According to HSE, ordered In0.5Ga0.5S (P21/m) (+2.4% (010) biaxial strain, out-of-plane dimension fixed) (remark: without LO-TO splitting) has a top zone-centre optical mode of 424 1/cm. At the PET-OMat-S (machine-learned potential) level, NbNi6Cd (P4/mmm) (remark: without LO-TO splitting) shows a top zone-centre optical mode of 260 1/cm. According to PET-OMAD-S (machine-learned potential), TaVCu6Zn4 (I4/mmm) ([110]–[001] shear strain: +1.2%) (remark: without LO-TO splitting) has a top zone-centre optical mode of 259 1/cm. At the MACE-MPA-0 (machine-learned potential) level, Mo2IrRh (P4/mmm) (biaxially strained by +0.8% in the (001) plane) (remark: without LO-TO splitting) shows a top zone-centre optical mode of 147 1/cm. According to r²SCAN, Ba4SbICl4 (Cm) ([010] axis strained by +1.5%, remaining dimensions unchanged) (remark: without LO-TO splitting) has a top zone-centre optical mode of 183 1/cm. According to r²SCAN, ZrCoNiZn (F-43m) (remark: without LO-TO splitting) has a top zone-centre optical mode of 235 1/cm. At the HSE level, ZnInF6 (R-3) (remark: without LO-TO splitting) shows a top zone-centre optical mode of 563 1/cm. At the r²SCAN level, SnSi5C6 (P3m1) (remark: without LO-TO splitting) shows a top zone-centre optical mode of 943 1/cm. According to r²SCAN, La2O2Te (I4/mmm) (remark: without LO-TO splitting) has a top zone-centre optical mode of 416 1/cm. According to r²SCAN, FeCu2Ga4 (I4/mmm) (biaxially strained by -2% in the (100) plane) (remark: without LO-TO splitting) has a top zone-centre optical mode of 319 1/cm. According to LDA, MoNi (Pmma) (remark: without LO-TO splitting) has a top zone-centre optical mode of 265 1/cm. According to GFN1-xTB (tight binding), MnP-type NiSi (Pnma) (biaxially strained by +2% in the (100) plane) (remark: doubtful: it relaxed to a cell whose proportions differ from the given one's by over 8%; without LO-TO splitting) has a top zone-centre optical mode of 286 1/cm. In the lab, NiSi (Pnma) shows a highest zone-centre phonon of 398 cm⁻¹ (film, Raman scattering at room temperature).